DFT results

According to PET-OMat-S (machine-learned potential), Rh2CuAl3 in P-3m1 has a cell volume per atom of 13.5 A^3/atom.

At the PBEsol level, Mg2HfZrCu4 in P4/mmm shows a bulk resistivity at room temperature of 16.2 μΩ·cm.

According to r²SCAN, Ta$_{6}$O in No. 12 (at a pressure of 5 GPa) (remark: without LO-TO splitting) has a highest phonon wavenumber at q = 0 (without LO–TO splitting) of 666 cm-1.

According to PET-OMAD-S (machine-learned potential), LuCd$_{2}$ in No. 191 has a cell volume per atom of 22.4 A^3/atom.

According to r2SCAN+rVV10, SnO (tin(II) oxide) in No. 31 (+1.5% shear, axes [100] and [010]) has a calculated E$_{g}$ (direct) of 2.338 eV. Experimentally, unstrained SnO (P4/nmm) has a smallest direct gap of 2.5 eV.

At the PBEsol level, chalcopyrite zinc silicon nitride (+3% (110) biaxial strain) shows a calculated E$_{g}$ (direct) of 3.069 eV.

At the rVV10 level, rock-salt cadmium(II) sulfide shows a cell volume per atom of 21.1 A^3/atom. In the lab, CdS (F-43m) shows a volume of 24.81 Å³/atom (diffraction).

At the r²SCAN level, Mg$_{3}$CdHg$_{2}$Se$_{2}$Te$_{4}$ in No. 1 shows a calculated energy band gap of 1.28 eV.

At the PET-OMAD-S (machine-learned potential) level, BeZn$_{3}$Cd$_{2}$S$_{4}$Se$_{2}$ in No. 1 shows a cell volume per atom of 20.8 A^3/atom.

According to r²SCAN, Y$_{4}$AgZn in No. 123 has an average DOS within approximately ±0.2 eV of the Fermi level of 1.277 states/eV per atom.

According to PET-OMat-S (machine-learned potential), K$_{6}$H$_{4}$IBr in No. 12 has a cell volume per atom of 29.6 A^3/atom.

At the HSE06 level, In$_{4}$AlGaN$_{6}$ in No. 6 shows a maximum zone-centre vibrational frequency of the computational cell of 692.2 cm-1 and a formation energy referenced to the Pm phases of In$_{2}$GaN$_{3}$ and In$_{2}$AlN$_{3}$ of 0.888 meV atom⁻¹.